Calculated properties

r2SCAN predicts that Hf2NbTi2C5 in R3m has a DOS within ~0.4 eV of EF of 0.202 states/eV per atom.
r2SCAN+D3(BJ) gives ordered In0.75Ga0.25Sb in Amm2 a θD^el of 212.8 K.
LDA predicts that tantalum-site niobium in Si1 Ta2 in Ibam (under -1% of biaxial strain in the (100) plane, 6.25% Nb) has a cell length a of 6.032 Å, a b lattice parameter of 6.155 Å, a cell length c of 4.959 Å, an average bond length at the dopant site (15 nearest neighbors) of 2.975 Å and a change in cell volume per atom of 0.025 %.
PBE predicts that a neutral oxygen vacancy defect in double perovskite Ba2NiMoO6 (30-atom cell) has a total spin moment ms of the cell of 4.001 μB and a max. atomic spin moment ms of 1.409 μB.
PET-OMat-S (machine-learned potential) predicts that ordered Ta0.5Nb0.5C in P-6m2 has an E_f of -0.50 eV/atom.
r2SCAN gives the (100) surface plane of Fe2 Ni1 in C2/m (6.1 Å film) a DOS within ~0.2 eV of EF of 0.773 states/eV per atom, a spin polarization P close to the Fermi level of -64.18 % and a max. atomic spin moment ms of 3.042 μB.
Measurements on InN (P63mc) find a Debye temperature of 660 K (298 K). MACE-MPA-0 (machine-learned potential) predicts that zinc-blende InN has a polycrystalline longitudinal elastic wave velocity vl of 5.138 km/s, a transverse sound velocity vt of the polycrystalline aggregate of 2.666 km/s and a θD^el of 351.0 K.
r2SCAN gives a neutral tantalum antisite on the niobium site (next to 2 As and 4 P) in As1 Nb3 P3 Ta1 in Pmm2 (32-atom cell, from the pure elements) a formation energy E_f of 0.22 eV.
PBEsol gives ordered Hf0.75Ti0.25C in R-3m a DOS within ~0.4 eV of EF of 0.162 states/eV per atom.
r2SCAN predicts that the (010) surface of Li2GaAlO4 in C2/m (7.1 Å film) has an EA of 2.88 eV.
B3LYP gives Pb4 S3 Se1 Sn1 Te1 in Imm2 (remark: doubtful: it includes the strain energy of another functional's geometry) an E_mix (ref. Pb4SnSeTe4 and Pb4SnSeS4, both Imm2) of 25.80 meV atom⁻¹.
MS2 predicts that a neutral hafnium antisite on the barium site in cubic BaHfS3 (40-atom cell) has a theoretical largest Eg near the Fermi energy of 0.971 eV and a theoretical energy gap between occupied and unoccupied states of 0.000 eV.
As measured, Ca1 N2 (I4/mmm) has a = 3.575, c = 5.984 Å (298 K, powder X-ray diffraction). r2SCAN predicts that Ca1 N2 in I4/mmm has a cell length a of 3.576 Å and a cell length c of 5.971 Å.
LDA predicts that the (100) surface of Th2S3-type Ti2O3 in Pnma (7.8 Å film) (remark: doubtful: it includes the strain energy of another functional's geometry) has a surface energy σ of 1.55 J m-2.
rSCAN predicts that Hf2 O9 Pb3 Zr1 in Amm2 (remark: doubtful: it includes the strain energy of another functional's geometry) has an E_f of -2.83 eV/atom.
PBE+rVV10L gives a thin (100)-oriented layer of ordered NiGe0.5Si0.5 (about 9 Å thick, with Ti for the outermost Ge) a vacuum work function of 3.81 eV.
vdW-DF-cx gives Hf1 S8 Sn2 Zr1 in C222 (remark: doubtful: it includes the strain energy of another functional's geometry) an E_f of -0.92 eV/atom.
PBEsol+D3(BJ) predicts that a 2D slab of Ga8 S1 Se5 Te2 has a theoretical E_gap of 1.86 eV.
PBEsol gives C1 N2 Sn1 Ti2 in P3m1 a DOS within ~0.4 eV of EF of 0.254 states/eV per atom.
PBEsol predicts that Cs3 F2 H1 in Immm has a θD^el of 164.1 K.
PBEsol predicts that ScInO3 in R-3 has a theoretical E_gap of 3.23 eV.
PBEsol gives ordered Cd0.75Zn0.25Te in P-43m a volume per atom of 32.5 Å³ per atom.
revPBE gives Cd1 Cu1 Hf1 O6 Sn1 in R3 a net spin moment of 0.10 μ_B/atom.
Experiment gives AlPt (P213) a formation enthalpy of -47.95 kcal/mol (298 K). PBE gives CsCl-type AlPt (remark: doubtful: it includes the strain energy of another functional's geometry) an E_f of -0.90 eV/atom.